{"formula": "Bi3GeSbTe7", "sg": "#156", "xc": "r2SCAN+rVV10", "computed band gap [eV]": 0.51}
{"formula": "B2 RuAl", "sg": "Pm-3m", "case": "at 2.5 GPa", "measured": "RuAl (Pm-3m) at ambient pressure: band gap 0 eV (metallic, no gap)", "xc": "RPBE", "computed band gap [eV]": 0.00}
{"formula": "ordered AlP0.5As0.5", "sg": "#156", "case": "biaxial ε∥ = -2%, (0001) plane", "xc": "DFT-r2SCAN", "computed band gap [eV]": 1.48}
{"formula": "Ge2HfN4", "sg": "#6", "case": "biaxial ε∥ = +4.5%, (010) plane", "xc": "DFT-r2SCAN", "computed band gap [eV]": 1.38}
{"formula": "cubic Na3SbSe4", "sg": "I-43m", "case": "+1.2% biaxial strain in the (001) plane", "xc": "DFT-PBEsol", "computed band gap [eV]": 0.67}
{"formula": "SrMgCuAs2", "sg": "P3m1", "xc": "DFT-PBE", "computed band gap [eV]": 0.00}
{"formula": "C8Si7Ti", "sg": "#156", "xc": "B3LYP", "computed band gap [eV]": 2.25}
{"formula": "SrIr2", "sg": "Fd-3m", "measured": "band gap 0 eV (a metal, no gap)", "xc": "DFT-r2SCAN", "computed band gap [eV]": 0.00}
{"formula": "β-Ge3N4", "sg": "#176", "case": "biaxial ε∥ = +2%, (0001) plane", "xc": "HSE06@PBE", "computed band gap [eV]": 2.73}
{"formula": "GeN3O2Y3", "sg": "#42", "case": "biaxial ε∥ = +1.5%, (001) plane", "xc": "HSE06@PBE", "computed band gap [eV]": 3.66}
{"formula": "ordered GeS0.5Se0.5", "case": "sheet, uniaxial strain εyy = +1%, y in-plane and ⊥ shortest lattice vector", "xc": "HSE06@PBE", "computed band gap [eV]": 1.44}
{"formula": "SSe5V2Zr", "sg": "#156", "case": "(0001)-plane biaxial strain: -3.6%, cell clamped out of plane", "xc": "DFT-r2SCAN", "computed band gap [eV]": 0.00}
{"formula": "Pb8S3Se5", "sg": "Pm", "case": "+1.6% biaxial strain in the (001) plane, other dimensions held", "xc": "mBJ", "computed band gap [eV]": 1.08}
{"formula": "C2CrHf", "sg": "#123", "xc": "DFT-r2SCAN", "remark": "not the ground state", "computed band gap [eV]": 0.00}
{"formula": "ClFe2P", "sg": "#115", "xc": "DFT-PBEsol", "computed band gap [eV]": 0.00}
{"formula": "InGaTe2", "sg": "P-6m2", "xc": "PBE+D3(BJ)", "remark": "doubtful: the gap is so narrow that the bands may be crossed or inverted", "computed band gap [eV]": 0.14}
{"formula": "Bi2CaO4", "sg": "#227", "xc": "PBE0@PBE", "computed band gap [eV]": 3.43}
{"formula": "O3SiZn", "sg": "#155", "case": "uniaxial strain ε = +1.2% along [0001]", "xc": "DFT (LDA)", "computed band gap [eV]": 3.38}
{"formula": "F2HfN2V", "sg": "#6", "case": "+2.25% shear, axes [100] and [010]", "xc": "RPBE", "computed band gap [eV]": 0.00}
{"formula": "BiO6Sr2Ta", "sg": "#25", "xc": "HSE06@PBE", "computed band gap [eV]": 2.81}
{"formula": "Sb2S", "sg": "P4/nmm", "case": "on the lattice of Sb2Se", "xc": "PBE+D3", "computed band gap [eV]": 0.00}
{"formula": "GaO3Sc", "sg": "#161", "case": "at the lattice parameters of GaAlO3", "xc": "mBJ", "computed band gap [eV]": 6.64}
{"formula": "Pb5Ge2Si5", "sg": "P3m1", "xc": "DFT (LDA)", "computed band gap [eV]": 0.00}
{"formula": "ordered Ba0.5Sr0.5Zr0.5Ti0.5O3", "sg": "#85", "xc": "B3LYP", "computed band gap [eV]": 4.32}